DFT results

GGA-PBEsol run on InAlO3 (R3m, no. 160) finished: bulk modulus = 197 GPa
r²SCAN run on ε-ZrH2 finished: bulk modulus = 139 GPa [measured: bulk modulus = 119 GPa (body-centred tetragonal, powder, synchrotron X-ray diffraction in diamond anvil cell)]
GGA-PBEsol run on Hf2WNi (P4/mmm) finished: bulk modulus = 171 GPa
GGA-PBEsol run on Ga4AlAsP4 (R3m) finished: bulk modulus = 82 GPa
PET-OMat-S (machine-learned potential) run on Zn5S2SeTe2 (R3m) finished: bulk modulus = 52 GPa
EAM (force field) run on Zr2TiNi (P4/mmm) finished: bulk modulus = 116 GPa
PET-OMat-S (machine-learned potential) run on Y3ZnAl3Si2 (P-62m, no. 189) finished: bulk modulus = 85 GPa
GGA-PBEsol run on SrCaPt2Ga (Imm2) finished: bulk modulus = 81 GPa